{"compound": "CsAlO2", "space_group": "Fd-3m", "method": "an optimally tuned hybrid (PBE-based, with a spin-orbit correction)", "calculated difference between the minimum direct gap and the fundamental gap with the optimally tuned hybrid functional [eV]": 0.00}
{"compound": "MnIrSi", "space_group": "Pnma", "method": "r2SCAN", "V/N [Å³/atom]": 14.2}
{"compound": "Mg4PdGa2", "space_group": "Cmmm", "method": "r2SCAN", "formation energy from the elements [eV atom⁻¹]": -0.32}
{"compound": "monoclinic strontium aluminate", "method": "HSEsol", "V/N [Å³/atom]": 13.4, "experiment": "volume 13.71 Å³/atom (diffraction)"}
{"compound": "CaAgZn", "space_group": "C2/m, monoclinic", "method": "r2SCAN", "V/N [Å³/atom]": 21.8}
{"compound": "Hf4N5", "space_group": "I4/m", "method": "the Boltzmann equation for a metal (r²SCAN, scaled by Ziman's formula, with PBEsol's spin-orbit correction)", "r2SCAN Ziman electron-phonon resistivity at 77 K, SOC-corrected where applicable [uOhm cm]": 8.94}
{"compound": "Cu4HfSe4", "space_group": "P-43m, cubic", "system": "temperature: 600, bands: hse06, carriers: electrons, doping: 19", "method": "AMSET without the carriers' screening of phonons (r²SCAN's bands fitted to HSE06's, with spin-orbit coupling)", "Seebeck coefficient calculated with AMSET at 600 K and an electron concentration of 10¹⁹ cm⁻³ [uV/K]": -486, "n-type PF_max at 600 K calculated with AMSET [μW/(cm K²)]": 34.9, "maximum n-type power factor along the best axis at 600 K (AMSET) [μW/(cm K²)]": 34.9, "ratio of the maximum n-type power factor along the best axis to the worst-axis power factor at the same carrier concentration (AMSET, 600 K)": 1.0, "zT_max (n-type, 600 K, assumed κ_lat)": 1.00}
{"compound": "AgGaSeS", "space_group": "Cc, monoclinic", "method": "strained cells' levels (r²SCAN, without spin-orbit coupling)", "electron deformation potential [eV]": 5.7}